K2Na2Eu4Nb2O13 (C2/c): calculated and measured properties

Volume. Experiment gives 14.85 Å³/atom (294 K, diffraction). Calculations give 14.85 Å³/atom with DFT-r2SCAN.